First-principles data

hybrid DFT (HSE06) predicts that substitutional In on the Sr site in SrLu$_{2}$O$_{4}$ [Cmcm, #63] (substitution level 1/4) has a theoretical widest gap near the Fermi level of 2.010 eV, a theoretical gap between filled and empty levels of 1.037 eV, a net spin moment of the cell of 1 μB and a largest spin moment on one atom of 0.191 μB. hybrid DFT (HSE06) predicts that Cd substituting for Hg in HgCrF6 [R-3] (1 in 4) (remark: doubtful) has a theoretical widest gap near the Fermi level of 2.824 eV. hybrid DFT (HSE06) predicts that substitutional Sc on the Y site in scheelite LiYF$_{4}$ (substitution level 1/4) has a theoretical widest gap near the Fermi level of 8.913 eV and a theoretical gap between filled and empty levels of 8.913 eV. Measurements on undoped LiYF4 (scheelite, I41/a) find a band gap of 10.0 eV. hybrid DFT (HSE06) predicts that LaAuOS [Cmme] has a theoretical widest gap near the Fermi level of 1.586 eV and a theoretical gap between filled and empty levels of 1.586 eV. M08-HX predicts that a neutral In-on-Ga antisite defect in ordered In$_{0.5}$Ga$_{0.5}$As [P-4m2, #115] (supercell of 32 atoms) has a theoretical widest gap near the Fermi level of 3.214 eV and a theoretical gap between filled and empty levels of 3.214 eV. In the lab, undoped In0.5Ga0.5As (alloy, F-43m) shows a band gap of 0.75 eV. DD-RSH-CAM gives substitutional Ni on the Si site in orthorhombic MgSiN$_{2}$ (substitution level 1/8) (remark: doubtful) a theoretical widest gap near the Fermi level of 2.429 eV. Experiment gives undoped MgSiN2 (wurtzite-type superstructure, orthorhombic, Pna21) a band gap of 5.6 eV (powder, X-ray absorption and emission spectroscopy). HSE06+D3(BJ) gives HfSnPt2Se8 [P2/m] a theoretical widest gap near the Fermi level of 0.499 eV and a theoretical gap between filled and empty levels of 0.499 eV. AM05 gives Sc$_{4}$InGaON$_{5}$ [Cm, #8] (dopants far apart) a theoretical widest gap near the Fermi level of 0.969 eV and a theoretical gap between filled and empty levels of 0.000 eV. hybrid DFT (HSE06) gives substitutional Y on the In site in delafossite CuInO$_{2}$ (substitution level 1/7) a theoretical widest gap near the Fermi level of 2.001 eV and a theoretical gap between filled and empty levels of 2.001 eV. hybrid DFT (HSE06) gives a nanosheet of ordered WSe$_{0.5}$Te$_{1.5}$ a theoretical widest gap near the Fermi level of 1.593 eV and a theoretical gap between filled and empty levels of 1.593 eV. SOGGA11 gives a neutral vacancy on the Cu sublattice in CuGeF$_{6}$ [P-1, #2] (supercell of 32 atoms) a theoretical widest gap near the Fermi level of 4.506 eV and a theoretical gap between filled and empty levels of 0.000 eV. r²SCAN+D3(BJ) predicts that HgTeO$_{3}$ [P-1, #2] has a theoretical widest gap near the Fermi level of 2.762 eV and a theoretical gap between filled and empty levels of 2.762 eV.